Pb6HgZnS8 (P2/m) by optB88-vdW → electron band mass 0.22 m_0
Ruddlesden–Popper Li2SrNb2O7 (Cmcm), -1% uniaxial strain along [010] by GGA-PBEsol (remark: doubtful) → reciprocal of the direction-averaged inverse hole effective mass 2.574 m_0
ordered Hg0.5Zn0.5Se (P3m1), on the lattice of HgZnS2 by SevenNet-0 (machine-learned potential) (remark: without LO-TO splitting) → highest optical phonon frequency at Γ 234 cm^-1
HfTi2NbSi8 (Amm2), +4.5% biaxial strain in the (001) plane, other dimensions held by r2SCAN+rVV10 → density of states within about 0.4 eV of the Fermi energy 0.350 states/eV per atom
Ga4Se3S (P3m1) by GW (G0W0@PBE) → calculated Eg 1.75 eV
Zn2SeTe (P-4m2), +2% uniaxial strain along [110] by GGA-PBE → lowest optical-branch frequency at the BZ center (negative for an imaginary mode) 52.85 cm^-1
ScInN2 (C2/m), +2% biaxial strain in the (001) plane by GGA-PBE → calculated minimum direct band gap 1.140 eV
Hf3SiO8 (Pmm2) by GGA-PBE → cell volume per atom 11.0 Å3/atom
SbBAs2 (P-3m1) by PBE+D2 → density of states within about 0.2 eV of the Fermi energy 0.365 states/eV per atom
RuCuAl4 (Cmmm), -1.5% biaxial strain in the (100) plane by r2SCAN meta-GGA → longest Al bond length in the first coordination shell 3.132 Å, ε⊥ (normal to the (100) plane) 1.286 %
molybdenum diselenide (MoSe2), ultrathin sheet by HSE06 hybrid DFT → valence band maximum below the vacuum level 5.74 eV
zinc-blende HgSe (F-43m), +1.2% biaxial strain in the (111) plane by r2SCAN meta-GGA → E_strain 2.085 meV atom⁻¹, average in-plane normal stress (+ tensile, − compressive) 0.956 GPa
Ta5NbC6 (P-3m1) by r2SCAN meta-GGA → density of states within about 0.4 eV of the Fermi energy 0.313 states/eV per atom
pyrochlore Dy2V2O7 by PBE+U → E_f -3.25 eV atom⁻¹
ZnCl2 (I-42d) by GGA-PBE (remark: doubtful) → lattice constant a 5.842 Å [measured: a = 5.4, c = 10.35 Å (X-ray diffraction)]
CdPbSe2 (P-4m2) by GGA-PBE → electron band mass 0.31 m_0